DFT results

According to r²SCAN, CaPtSiGe₂ (No. 107) has a N(E) within ~0.2 eV of EF of 0.310 states/eV per atom.
At the LDA+U level, YCuOS (P4/nmm) shows a cell volume per atom of 14 Å3/atom.
According to DFT-LDA, Na₂HgBr₃Cl (No. 38) has a ΔHf of -1.4 eV/atom.
According to v2-sregTM, Ca₂AuO₂Br (No. 166) has an average electron effective mass of 0.58 m0.
According to GGA-PBEsol, NaGaSi (No. 129) has a ρ of 3.257 g cm⁻³, a mean nearest-neighbour distance of 2.748 Å, an a of 4.115 Å, a unit-cell parameter c of 7.274 Å and a mean distance between the gallium site and the 4 closest atoms of 2.570 Å.
At the HSE level, NaLa2RuO6 (C2/m) (remark: not the ground state) shows a cell volume per atom of 13 Å3/atom. Measurements on NaLa2RuO6 (P21/c) find a volume of 13.24 Å³/atom (diffraction).
According to r²SCAN, BaSr3C8 (C2) has a maximum phonon frequency at Γ (simulation cell) of 1914 cm⁻¹ and an energy of mixing ΔE_mix (reference states: BaC₂ and SrC₂, both in space group C2/c) of 5.881 meV/atom.
At the N12-SX level, Ba5V4O15 (P-3m1) shows a calculated direct gap Eg,dir of 2.656 eV.